tetragonal Ta₂CoRu₅ (No. 139), at 1.5 GPa
functional: WC
mean density of states in a window of roughly ±0.2 eV centred on EF: 1.104 states/eV per atom

triclinic MnSnF₆ (No. 2), on the lattice of CuSnF6
functional: HSE06 hybrid DFT
largest single-site spin moment (m_max): 4.433 μ_B

magnesium aluminate spinel (No. 227), +1.6% uniaxial strain along [110]
functional: AM05
calculated minimum direct band gap: 5.220 eV

tetragonal BaCuSn₃ (No. 107), +1% biaxial strain in the (100) plane
functional: MACE-MPA-0 (machine-learned potential)
mean atomic volume: 28 Å3/atom

triclinic sodium disulfide (NaS) (No. 2)
functional: r2SCAN meta-GGA
lattice constant a: 4.518 Å
b-axis length: 4.924 Å
c-axis lattice parameter: 5.425 Å
density: 1.882 g/cm3
average nearest-neighbor distance: 2.463 Å
measured: NaS (α, Na2O2 type, P-62m): density 2.01 g/cm³

monoclinic AlScInN₃ (No. 10)
functional: DFT (PBEsol)
remark: doubtful
average electron effective mass: 0.20 m₀

CsCl-type ScZn
functional: LDA+U
mean density of states in a window of roughly ±0.4 eV centred on EF: 0.888 states/eV per atom

rhombohedral Li₂NbBiO₆ (No. 148)
functional: DFT (PBEsol)
Debye characteristic temperature from elastic data: 526.3 K

tetragonal TaRh₂Zn (No. 139)
functional: DFT (PBEsol)
Debye characteristic temperature from elastic data: 361.6 K

monoclinic ordered Hg₀.₅Zn₀.₅SnTe₂ (No. 12)
functional: PET-OMat-S (machine-learned potential)
wavenumber of the lowest-lying optical phonon at the Brillouin zone centre (negative if imaginary): 28.06 cm^-1

trigonal BaIrRhO₆ (No. 149), -0.5% uniaxial strain along [0001]
functional: r2SCAN meta-GGA
lattice constant a: 5.278 Å
c-axis lattice parameter: 5.538 Å
density: 6.567 g/cm3
average nearest-neighbor distance: 2.016 Å
shortest Ir–X distance (X in the first shell): 1.928 Å
d_max from Ir to its first coordination shell: 1.928 Å

orthorhombic Ba₅SrZrO₈ (No. 71)
functional: DFT (PBEsol)
ΔHf: -2.8 eV/atom

TaNb7 (P4/mmm)
functional: HSE06 hybrid DFT
ΔHf: 0.0 eV/atom

rhombohedral YCd₂AsO₆ (No. 146)
functional: HISS
mean atomic volume: 12 Å3/atom

rhombohedral ordered Mg₀.₄Zn₀.₆S (No. 160), +3.38% shear strain between [1-100] and [11-20]
functional: r2SCAN+D3(BJ)
strain energy per atom: 2.063 meV/atom
shearing stress: 0.956 GPa

tetragonal cadmium diarsenide (CdAs₂) (No. 98), +1.6% uniaxial strain along [001]
functional: r2SCAN meta-GGA
calculated VBM–CBM gap: 0.4 eV
measured: unstrained CdAs2 (tetragonal, I4122): band gap 1.0 eV

tetragonal LuSc₂InN (No. 123)
functional: PET-MAD-S 1.6 (machine-learned potential)
G_VRH: 67.88 GPa
E_Hill: 164.5 GPa
C11: 167.8 GPa
C12: 66.30 GPa
C13: 52.05 GPa
C33: 179.1 GPa

tetragonal LaAg₂Al₂ (No. 139), +3% uniaxial strain along [110]
functional: r2SCAN meta-GGA
mean transverse normal strain: -1.004 %

beta-mercury sulfide (No. 216)
functional: DFT-LDA
maximum phonon frequency at Γ (simulation cell): 280.3 cm^-1

cubic nickel germanide (NiGe) (No. 221)
functional: PET-OMat-S (machine-learned potential)
maximum phonon frequency at Γ (simulation cell): 191.1 cm^-1

hexagonal ZrNbAl₄ (No. 191)
functional: DFT-LDA
remark: doubtful: the cell and its end members may not have kept one structure
ΔH_mix relative to NbAl₂ (P6/mmm) and ZrAl₂ (P6/mmm): 38.57 meV/atom

α-magnesium sulfate, at 2.5 GPa
functional: r2SCAN meta-GGA
lattice constant a: 5.153 Å
b-axis length: 7.787 Å
c-axis lattice parameter: 6.321 Å
density: 3.152 g/cm3
average nearest-neighbor distance: 1.555 Å
shortest S–X distance (X in the first shell): 1.448 Å
measured: MgSO4 (Cmcm): a = 5.175, b = 7.876, c = 6.495 Å (300 K, neutron powder diffraction, on the paper's own axes); MgSO4 (Cmcm) at ambient pressure: density 2.93 g/cm³

monoclinic Rb₄RuO₄ (No. 12)
functional: r2SCAN+rVV10
mean atomic volume: 21 Å3/atom

Cu2CdSiS2TeSe (P1)
functional: DFT-LDA
remark: doubtful: it includes the strain energy of another functional's geometry
ΔH_mix relative to Cu₂CdSiS₂Se₂ (C2) and Cu₂CdSiS₂Te₂ (C2): 6.236 meV/atom